formula, symmetry, system, theory, remark, calculated energy gap [eV], measured
tetragonal CrMnTa2, "P4/mmm, tetragonal", -, HSE06, -, 0.00, -
orthorhombic CaF2, "Pnma, orthorhombic", -, HISS, -, 11.26, CaF2 (Fm-3m): band gap 12.0 eV (approximate value)
cubic CaGaLaMg, "F-43m, cubic", -, HSE06, -, 0.00, -
VRu5, Cmmm, -, LDA, -, 0.00, -
monoclinic O2Si, "P21/c, monoclinic", "biaxial ε∥ = -1.6%, (001) plane", LDA, -, 5.54, unstrained O2Si (phase not stated): band gap 9.0 eV (indirect)
tetragonal Ca3PbS4, "P4/mmm, tetragonal", -, HSE06, -, 1.68, -
orthorhombic ordered Mg0.75Zn0.25O, "Pmmm, orthorhombic", "biaxial ε∥ = +1.2%, (001) plane", HSE06, -, 4.75, -
trigonal Be2PbTe4Zn, "P3m1, trigonal", -, HISS+SOC, -, 0.59, -
VRuAuZn, F-43m, -, optB88-vdW, -, 0.00, -
PbSiS4, I-4, on the lattice of GeSiS4, DSH, -, 2.02, -
vulcanite CuTe, "Pmmn, orthorhombic", -, OFR2, -, 0.00, -
hcp Co, P63/mmc, +1% uniaxial strain along [1-100], HSE06, doubtful: the cell isn't fully relaxed, 0.00, "unstrained Co (P63/mmc): band gap 0 eV (a metal, no gap)"
rhombohedral Se2TlY, "R-3m, rhombohedral", -, HISS, -, 1.93, -
monoclinic Mg3Sn2Te5, "C2/m, monoclinic", -, GW (G0W0@r2SCAN), -, 0.59, -
trigonal CsGeI6Sb, "P312, trigonal", under 3 GPa pressure, LAK, -, 2.30, -
rhombohedral Au2SnSr, "R-3m, rhombohedral", -, HSE06, -, 0.00, -
Sn2Ge3SiN8, R3m, +0.75% uniaxial strain along [0001], r2SCANh, -, 2.63, -
tetragonal As4GeHg2Si, "I-42m, tetragonal", in the unit cell of Cd2GeSiAs4, HSE06, -, 0.00, -
monoclinic NbO4W, "Pm, monoclinic", -, PBEsol+DMFT, -, 0.00, -
orthorhombic BrF5, "Cmc21, orthorhombic", -, r2SCAN+D3(BJ), -, 4.20, -
cubic AgAuNi2, "Fm-3m, cubic", -, r2SCAN+SOC, -, 0.00, -
monoclinic KO2Sb, "C2/c, monoclinic", -, HSE06, -, 3.01, -
Li2Ga, Cmcm, +1% uniaxial strain along [010], r2SCAN, -, 0.00, -
orthorhombic Bi2O2S, "Pnnm, orthorhombic", "+1% uniaxial deformation along [001], cell otherwise fixed", r2SCAN, -, 1.24, -
SnGeSi2O8, C2/m, -, HSE06, -, 4.64, -
tungstenite (S2W), "P63/mmc, hexagonal", under uniaxial strain of -3% in the [1-100] direction, HSE06+D3(BJ), -, 1.60, "unstrained S2W (P63/mmc): band gap 1.4 eV (indirect, bulk)"
rhombohedral Hg2S5SeZn4, "R3m, rhombohedral", "biaxial ε∥ = -1%, (0001) plane", CAM-B3LYP, -, 4.07, -
orthorhombic C4FeLa2Mo3, "C222, orthorhombic", -, PBEsol, -, 0.00, -
rhombohedral AsBr6K2Tl, "R3, rhombohedral", in the unit cell of K2TlAsCl6, MS-PBEl, -, 1.45, -
InGa3As4, R3m, -, PBEsol+D3(BJ), -, 0.00, "In0.25Ga0.75As (alloy, F-43m): band gap 1.18 eV (film, strained on GaAs, optical measurement)"
tetragonal CaPdTe, "I41md, tetragonal", in the unit cell of SrPdTe, PBEsol, -, 0.00, -
Cd2Sc3InO8, R-3m, -, PBEsol, -, 2.44, -